Calculated properties

According to r²SCAN, LaMn<sub>2</sub>Si<sub>2</sub> [I4/mmm] has a largest atomic magnetic moment of 3.53 Bohr magnetons, a J<sub>s</sub> of 0.00 T, a modulus of the electron spin polarization P(E<sub>F</sub>) of 0.0 % and an E(lowest non-FM order) − E(FM) of -127 meV per magnetic atom. Measurements on it find an ordered moment of 2.74 μB (for Mn, 4.2 K, neutron powder diffraction) and a net moment of 0.688 μB/atom (give or take 0.08, the ferromagnetic component of a canted order, at 3 K, by neutron diffraction, on a powder). According to r2SCAN+rVV10, Cs<sub>3</sub>B<sub>2</sub>I<sub>9</sub> [P-3m1] (remark: the magnetic order is undecided) has a largest atomic magnetic moment of 0.10 Bohr magnetons, a J<sub>s</sub> of 0.01 T, a modulus of the electron spin polarization P(E<sub>F</sub>) of 29 % and an E(lowest non-FM order) − E(FM) of 2.8 meV per magnetic atom. According to r²SCAN, Y<sub>2</sub>Ti<sub>5</sub>AlSi<sub>2</sub> [I4/mmm] has a largest atomic magnetic moment of 0.61 Bohr magnetons, a J<sub>s</sub> of 0.05 T and a modulus of the electron spin polarization P(E<sub>F</sub>) of 30 %. According to r2SCAN+U, MnCl<sub>2</sub> (manganese(II) chloride) [P-3m1] (remark: the magnetic order is undecided) has a largest atomic magnetic moment of 4.52 Bohr magnetons, a J<sub>s</sub> of 0.80 T and an E(lowest non-FM order) − E(FM) of 0.0 meV per magnetic atom. At the r2SCAN+U level, Pb<sub>2</sub>MnO<sub>6</sub> [P312] shows a largest atomic magnetic moment of 2.63 Bohr magnetons, a J<sub>s</sub> of 0.00 T and an E(lowest non-FM order) − E(FM) of -6 meV per magnetic atom. At the r2SCAN+U level, La<sub>2</sub>CuFeO<sub>6</sub> [R-3] shows a largest atomic magnetic moment of 3.76 Bohr magnetons, a J<sub>s</sub> of 0.30 T and an E(lowest non-FM order) − E(FM) of 118 meV per magnetic atom. At the r²SCAN level, Y3Pd [Pnma] shows a largest atomic magnetic moment of 0.07 Bohr magnetons, a J<sub>s</sub> of 0.07 T and a modulus of the electron spin polarization P(E<sub>F</sub>) of 7 %. At the r²SCAN level, YCo<sub>3</sub>B<sub>2</sub> [P6/mmm] shows a largest atomic magnetic moment of 0.62 Bohr magnetons, a J<sub>s</sub> of 0.00 T, a modulus of the electron spin polarization P(E<sub>F</sub>) of 0.0 % and an E(lowest non-FM order) − E(FM) of -16 meV per magnetic atom. According to r2SCAN+U, MnV<sub>2</sub>O<sub>7</sub> [C2/m] has a largest atomic magnetic moment of 2.23 Bohr magnetons, a J<sub>s</sub> of 0.00 T and an E(lowest non-FM order) − E(FM) of -195 meV per magnetic atom. According to r²SCAN, AcBeGe [P-6m2] has a largest atomic magnetic moment of 0.19 Bohr magnetons, a J<sub>s</sub> of 0.13 T, a modulus of the electron spin polarization P(E<sub>F</sub>) of 31 % and an E(lowest non-FM order) − E(FM) of 74 meV per magnetic atom. According to r²SCAN, MgCo<sub>2</sub>P<sub>2</sub> [I4/mmm] (remark: the magnetic order is undecided) has a largest atomic magnetic moment of 0.59 Bohr magnetons, a J<sub>s</sub> of 0.00 T, a modulus of the electron spin polarization P(E<sub>F</sub>) of 0.0 % and an E(lowest non-FM order) − E(FM) of -2 meV per magnetic atom. According to r²SCAN, VCu<sub>2</sub>Ga<sub>5</sub> [I4/mmm] has a largest atomic magnetic moment of 2.01 Bohr magnetons, a J<sub>s</sub> of 0.00 T, a modulus of the electron spin polarization P(E<sub>F</sub>) of 0.0 % and an E(lowest non-FM order) − E(FM) of -40 meV per magnetic atom. According to r²SCAN, CoNiGaGe [P21] (remark: the magnetic order is undecided) has a largest atomic magnetic moment of 0.39 Bohr magnetons, a J<sub>s</sub> of 0.00 T, a modulus of the electron spin polarization P(E<sub>F</sub>) of 0.0 % and an E(lowest non-FM order) − E(FM) of -3 meV per magnetic atom. According to r²SCAN, ScCo<sub>4</sub>B<sub>4</sub> [I4<sub>1</sub>/acd] has a largest atomic magnetic moment of 0.60 Bohr magnetons and a J<sub>s</sub> of 0.32 T. At the r²SCAN level, Ca<sub>26</sub>BiS<sub>27</sub> [I4/mmm] (remark: the magnetic order is undecided) shows a largest atomic magnetic moment of 0.29 Bohr magnetons and a J<sub>s</sub> of 0.01 T. According to r²SCAN, LiCo<sub>2</sub>Ge [Fm-3m] has a largest atomic magnetic moment of 0.60 Bohr magnetons, a J<sub>s</sub> of 0.00 T, a modulus of the electron spin polarization P(E<sub>F</sub>) of 0.0 % and an E(lowest non-FM order) − E(FM) of -6 meV per magnetic atom. According to r²SCAN, VCrB<sub>4</sub> [Immm] (remark: the magnetic order is undecided) has a largest atomic magnetic moment of 1.98 Bohr magnetons, a J<sub>s</sub> of 0.00 T, a modulus of the electron spin polarization P(E<sub>F</sub>) of 0.0 % and an E(lowest non-FM order) − E(FM) of 0.0 meV per magnetic atom. According to r²SCAN, tetragonal Li₂URh₂ [I4/mmm] (remark: the magnetic order is undecided) has a largest atomic magnetic moment of 1.64 Bohr magnetons, a J<sub>s</sub> of 0.22 T, a modulus of the electron spin polarization P(E<sub>F</sub>) of 42 % and an E(lowest non-FM order) − E(FM) of 1 meV per magnetic atom. At the r²SCAN level, LiY3Br2 [P-3m1] shows a largest atomic magnetic moment of 0.28 Bohr magnetons, a J<sub>s</sub> of 0.05 T, a modulus of the electron spin polarization P(E<sub>F</sub>) of 43 % and an E(lowest non-FM order) − E(FM) of 49 meV per magnetic atom. According to r²SCAN, GdNiZn [P-62m] (remark: the magnetic order is undecided) has a largest atomic magnetic moment of 7.09 Bohr magnetons, a J<sub>s</sub> of 0.00 T, a modulus of the electron spin polarization P(E<sub>F</sub>) of 0.0 % and an E(lowest non-FM order) − E(FM) of -3 meV per magnetic atom. At the r²SCAN level, ScMg2 [Cmcm] (remark: the magnetic order is undecided) shows a largest atomic magnetic moment of 0.32 Bohr magnetons, a J<sub>s</sub> of 0.08 T, a modulus of the electron spin polarization P(E<sub>F</sub>) of 13 % and an E(lowest non-FM order) − E(FM) of 0.0 meV per magnetic atom. According to r²SCAN, Hf<sub>2</sub>MnInPb<sub>2</sub> [P4/mmm] (remark: the magnetic order is undecided) has a largest atomic magnetic moment of 3.46 Bohr magnetons, a J<sub>s</sub> of 0.00 T, a modulus of the electron spin polarization P(E<sub>F</sub>) of 0.0 % and an E(lowest non-FM order) − E(FM) of -2.7 meV per magnetic atom. According to r²SCAN, FeNiP [P-62m] has a largest atomic magnetic moment of 1.52 Bohr magnetons, a J<sub>s</sub> of 0.00 T, a modulus of the electron spin polarization P(E<sub>F</sub>) of 0.0 % and an E(lowest non-FM order) − E(FM) of -20 meV per magnetic atom.